| Compound | Space group | Case | Functional | Remark | Result | measured |
|---|---|---|---|---|---|---|
| Ge9C(010) slab | Cm | thickness t = 7.7 Å | HSE03 | doubtful: it includes the strain energy of another functional's geometry | γ_surf 0.96 J/m2 | - |
| Sc2S3 | Fddd | I substituting for S (site 2 of 2), 1 in 24 | DFT-r2SCAN | - | theoretical widest gap in the density of states around EF 1.417 eV; theoretical energy separation between the highest filled and lowest empty states 0.000 eV | undoped Sc2S3 (Fddd): band gap = 2.78 eV |
| Pd3B | P6_322 | - | DFT-PBEsol | - | E_form -0.26 eV/atom | - |
| In2Ag13 | P-1 | - | r2SCAN+SOC | - | V/N 17.8 Å3/atom | - |
| Ti7Nb3 | C2/m | (110) surface, 13.0 Å film | DFT-HSE06 | doubtful: it includes the strain energy of another functional's geometry | γ_surf 2.08 J/m2 | - |
| Bi2Na2KRb3 | P3m1 | tin at the bismuth position (Sn_Bi) (site 1 of 2), on 1 of 8 sublattice sites | r2SCAN+rVV10 | doubtful: the moment doesn't fit the electron count, so bands are partly filled on this k-mesh | net spin magnetization integrated over the cell 1.125 Bohr magnetons; max. atomic spin moment ms 0.416 Bohr magnetons | - |
| ZnCd2S2Te | P3m1 | - | DFT-PBEsol | - | K0 54 GPa | - |
| Mo3W2Nb | Cmmm | - | mBEEF | - | average DOS within approximately ±0.2 eV of the Fermi level 0.464 states/eV per atom | - |
| L21 InAu2Er(110) slab | - | thickness t = 4.9 Å | DFT-r2SCAN | - | magnetization M 0.67 μB per atom | - |
| Fe4Pt4Ni | I4/mmm | (110) surface, 11.4 Å film | HISS | doubtful: it includes the strain energy of another functional's geometry | γ_surf 1.43 J/m2 | - |
| NiCoRu(100) slab | C2/m | thickness t = 20.9 Å | r2SCAN+rVV10 | - | theoretical band-gap energy 0.00 eV | - |
| Mg2STe | R3m | neutral missing sulfur atom (V_S), 64-site supercell, all Δμ = 0 relative to the elemental phases | r2SCAN+D3(BJ) | - | defect formation enthalpy ΔHf 5.00 eV | - |
| Sc3Ru3BP2 | P-62m | (10-10) surface, 11.3 Å film | HSE12s | - | average DOS within approximately ±0.2 eV of the Fermi level 0.299 states/eV per atom | - |
| ZrZn2F8(110) slab | C2/m | thickness t = 11.2 Å | rSCAN | - | IP 9.09 eV | - |
| VPt3 | P21/m | - | r2SCAN+rVV10 | - | E_form -0.50 eV/atom | VPt3 (I4/mmm): formation enthalpy = -110 kJ/mol (direct synthesis calorimetry at 1473 K) |
| P4N3Cl11 | R3 | C substituting for N, 1 in 6 | DFT-HSE06 | - | substitutional energy 3.58 eV | - |